{"formula": "W3Ge5As", "sg": "C2", "xc": "HSE06", "atomic volume [A^3/atom]": 15.1}
{"formula": "Cu2ZnPbS4", "sg": "I-42m", "xc": "PBEsol", "atomic volume [A^3/atom]": 20.2}
{"formula": "manganous oxide", "sg": "P63mc", "xc": "r2SCAN", "remark": "not the ground state", "atomic volume [A^3/atom]": 13.6, "observed": "MnO (Fm-3m): volume = 10.98 Å³/atom (diffraction)"}
{"formula": "W2NbAl", "sg": "P42/mmc", "xc": "r2SCAN", "atomic volume [A^3/atom]": 15.9}
{"formula": "rhombohedral dibismuth tritelluride", "case": "+1.5% [11-20] uniaxial strain", "xc": "SevenNet-l3i5+D3(BJ) (machine-learned potential)", "atomic volume [A^3/atom]": 33.7, "observed": "unstrained Bi2Te3 (R-3m): volume = 33.87 Å³/atom (diffraction)"}
{"formula": "ordered Mg0.5Hg0.5Te", "sg": "Pmn21", "case": "under 1 GPa", "xc": "r²SCAN+SOC", "atomic volume [A^3/atom]": 33.6}
{"formula": "Au2SbAsS4", "sg": "P1", "xc": "r2SCAN", "atomic volume [A^3/atom]": 26.4}
{"formula": "LiCaZn4Ga2Al2", "sg": "C222", "xc": "HSE06", "atomic volume [A^3/atom]": 18.7}
{"formula": "AuBiS2", "sg": "R-3m", "case": "(0001)-plane biaxial strain: +0.75%", "xc": "HSE06", "atomic volume [A^3/atom]": 29.0}
{"formula": "Ti7TaC4", "sg": "R3m", "xc": "r2SCAN", "atomic volume [A^3/atom]": 13.4}
{"formula": "Ti2SiC", "sg": "P4/mmm", "case": "-0.5% uniaxial strain along [100]", "xc": "HSE06", "atomic volume [A^3/atom]": 13.0}
{"formula": "MgSc2Pd3", "sg": "P4/mmm", "case": "+3.6% uniaxial strain along [110]", "xc": "mBEEF", "atomic volume [A^3/atom]": 17.4}
{"formula": "Zn2Mg2SeTe3", "sg": "R3m", "case": "+2% [11-20] uniaxial strain", "xc": "PBEsol", "atomic volume [A^3/atom]": 29.0}
{"formula": "Cd2Zr3O8", "sg": "C2/m", "case": "-1.6% [001] uniaxial strain", "xc": "PBEsol", "atomic volume [A^3/atom]": 13.9}
{"formula": "CuSi2P3", "sg": "Imm2", "xc": "vdW-DF2", "atomic volume [A^3/atom]": 19.4}
{"formula": "Tl2PdHgBr6", "sg": "C2/m", "xc": "SevenNet-l3i5 (machine-learned potential)", "atomic volume [A^3/atom]": 37.3}
{"formula": "MoRuP", "sg": "P-62m", "xc": "PBEsol", "atomic volume [A^3/atom]": 13.3}
{"formula": "InGeTe2", "sg": "R-3m", "case": "-1% [1-100] uniaxial strain", "xc": "PET-OMat-S (machine-learned potential)", "atomic volume [A^3/atom]": 28.7}
{"formula": "Ti3Ru4Cu", "sg": "Pmmm", "xc": "r2SCAN", "atomic volume [A^3/atom]": 13.9}
{"formula": "AgInTe2O8", "sg": "C2/m", "case": "+1.5% biaxial strain in the (001) plane", "xc": "r2SCAN", "atomic volume [A^3/atom]": 16.2}
{"formula": "SrBi2ZrO6", "sg": "R-3", "xc": "SCAN+rVV10", "atomic volume [A^3/atom]": 16.1}
{"formula": "tetragonal double perovskite barium yttrium tantalate", "xc": "HSE06", "atomic volume [A^3/atom]": 15.0}
{"formula": "Al2GeS", "sg": "I-42d", "xc": "LDA", "atomic volume [A^3/atom]": 21.2}
{"formula": "BaCa3Zn4Ge4", "sg": "C2/m", "case": "-2.4% [001] uniaxial strain", "xc": "r²SCAN+SOC", "atomic volume [A^3/atom]": 22.9}